Calculated properties

Task: estimate the DFT-HSE06 result for Y3PSb2 (P-3m1, trigonal) (under biaxial strain of +0.75% in the (0001) plane).
Answer: mean atomic volume 27.4 Å³/atom

Experiment gives C28H32CdO9 (C2) at ambient pressure a volume of 9.73 Å³/atom (295 K, diffraction).
Task: estimate the rVV10 result for C28H32CdO9 (C2, monoclinic) (at a pressure of 1.5 GPa).
Answer: mean atomic volume 8.5 Å³/atom

Task: estimate the PET-OMAD-S (machine-learned potential) result for Pb3SSe2 (C2/c, monoclinic).
Answer: mean atomic volume 27.5 Å³/atom

As measured, Rb (Im-3m) has a volume of 88.56 Å³/atom (90 K, diffraction).
Task: estimate the DFT-PBEsol result for hexagonal close-packed rubidium.
Answer: mean atomic volume 86.6 Å³/atom

Q: What does DFT-r2SCAN give for HfCu4Zn (F-43m, cubic) (-1.5% [110] uniaxial strain)?
A: The mean atomic volume is 13.3 Å³/atom.

Q: What does MACE-MPA-0 (machine-learned potential) give for Na4CuP2 (R-3m, rhombohedral)?
A: The mean atomic volume is 25.3 Å³/atom.

Task: estimate the DFT-PBEsol result for ordered In0.5Ga1.5O3 (Cm, monoclinic).
Answer: mean atomic volume 11.7 Å³/atom

Task: estimate the DFT-PBEsol result for TiNiCu2 (P4/nmm, tetragonal).
Answer: mean atomic volume 12.2 Å³/atom

Task: estimate the SCAN+rVV10 result for ZrTaSn2S8 (P2/m, monoclinic) (under biaxial strain of +2.4% in the (100) plane).
Answer: mean atomic volume 23.3 Å³/atom

Q: What does PET-OMAD-S (machine-learned potential) give for ordered Cd0.2Zn0.8Te (R-3m, rhombohedral)?
A: The mean atomic volume is 23.5 Å³/atom.

Task: estimate the DFT-PBEsol result for ordered Hf2.5Zr0.5Se4 (P1, triclinic).
Answer: mean atomic volume 21.3 Å³/atom

As measured, Mn3Si (Fm-3m) has a volume of 11.67 Å³/atom (diffraction).
Q: What does DFT-PBEsol give for Heusler-type trimanganese silicide (remark: doubtful)?
A: The mean atomic volume is 10.8 Å³/atom.

When unstrained RhSn2 (I4/mcm) is measured, the volume is 19.25 Å³/atom (diffraction).
Q: What does HSE12 give for RhSn2 (Cmce, orthorhombic) (+1% [100] uniaxial strain)?
A: The mean atomic volume is 20.2 Å³/atom.

Task: estimate the DFT-PBEsol result for Rb2O8IBr (I-4m2) (at 7.5 GPa).
Answer: mean atomic volume 15.8 Å³/atom

Task: estimate the DFT-r2SCAN result for Pt3Pb3Se5Te (P3m1).
Answer: mean atomic volume 24.2 Å³/atom

Experiment gives unstrained CdAl2Se4 (I-4) a volume of 25.20 Å³/atom (diffraction).
Task: estimate the SevenNet-0+D3(BJ) (machine-learned potential) result for defect chalcopyrite cadmium aluminum selenide (under biaxial strain of +1.6% in the (001) plane).
Answer: mean atomic volume 25.5 Å³/atom

Q: What does SevenNet-l3i5 (machine-learned potential) give for IrCo6Pt5 (Cmmm, orthorhombic)?
A: The mean atomic volume is 13.4 Å³/atom.

Q: What does PET-MAD-S 1.6 (machine-learned potential) give for CsZnBi (P4/nmm, tetragonal)?
A: The mean atomic volume is 35.9 Å³/atom.

Q: What does DFT-r2SCAN give for BaLaPSe (R3m, rhombohedral)?
A: The mean atomic volume is 32.1 Å³/atom.

Task: estimate the DFT-PBEsol result for K2Ag3Br5 (C2/m).
Answer: mean atomic volume 28.0 Å³/atom

Experimentally, C4H9NO3 (P212121) has a volume of 8.27 Å³/atom (100 K, diffraction).
Task: estimate the rVV10 result for C4H9NO3 (P212121).
Answer: mean atomic volume 7.8 Å³/atom

Experimentally, unstrained YN (Fm-3m) has a volume of 14.50 Å³/atom (diffraction).
Q: What does DFT-PBEsol give for rock-salt YN (Fm-3m) (-0.5% biaxial strain in the (111) plane)?
A: The mean atomic volume is 14.2 Å³/atom.

Q: What does AM05 give for RhCu3Al6 (P3m1)?
A: The mean atomic volume is 14.7 Å³/atom.

Q: What does DFT-PBEsol give for Ta2NbIr3Ga3 (Amm2, orthorhombic) (ordering with Amm2 symmetry, 0% of pairs unlike)?
A: The mean atomic volume is 15.2 Å³/atom.

As measured, BN (F-43m) at ambient pressure has a volume of 5.91 Å³/atom (diffraction).
Task: estimate the rVV10 result for r-boron nitride (R3m, rhombohedral) (at a pressure of 3 GPa).
Answer: mean atomic volume 8.5 Å³/atom

Q: What does DFT-r2SCAN give for CrPt (P4/mmm, tetragonal) (-3% [001] uniaxial strain)?
A: The mean atomic volume is 14.4 Å³/atom.

Task: estimate the DFT-PBEsol result for InGa3N3Sb (P3m1, trigonal).
Answer: mean atomic volume 16.3 Å³/atom

Q: What does DFT-r2SCAN give for Li2Ge2S3 (C2/m, monoclinic)?
A: The mean atomic volume is 20.5 Å³/atom.

Task: estimate the PET-OMat-S (machine-learned potential) result for GdMnSi (P4/nmm, tetragonal) (under biaxial strain of -1% in the (100) plane).
Answer: mean atomic volume 18.4 Å³/atom

In the lab, unstrained PtF4 (Fdd2) shows a volume of 12.71 Å³/atom (293 K, diffraction).
Q: What does DFT-PBEsol give for platinum tetrafluoride (PtF4) (I4_1md, tetragonal) (+0.75% [110] uniaxial strain)?
A: The mean atomic volume is 13.0 Å³/atom.

Q: What does DFT-PBEsol give for ordered Ge0.25Si0.75O2 (P2/m, monoclinic)?
A: The mean atomic volume is 8.2 Å³/atom.

Experimentally, S (Pnnm) has a volume of 26.05 Å³/atom (diffraction).
Task: estimate the rev-vdW-DF2 result for cyclododecasulfur (sulphur).
Answer: mean atomic volume 25.3 Å³/atom